| compound | space group | measured | functional | atomic volume [Å³ per atom] |
|---|---|---|---|---|
| Y2Mn3P2O2 | Cmcm, #63 | - | r²SCAN+rVV10 | 15.7 |
| Y2SbO2 | I4/mmm, #139 | - | r²SCAN | 19.6 |
| YI3 | R-3 | volume 42.23 Å³/atom (293 K, diffraction) | r²SCAN+rVV10 | 42.2 |
| KYBe4N4 | P4/nbm, #125 | - | r²SCAN+rVV10 | 11.6 |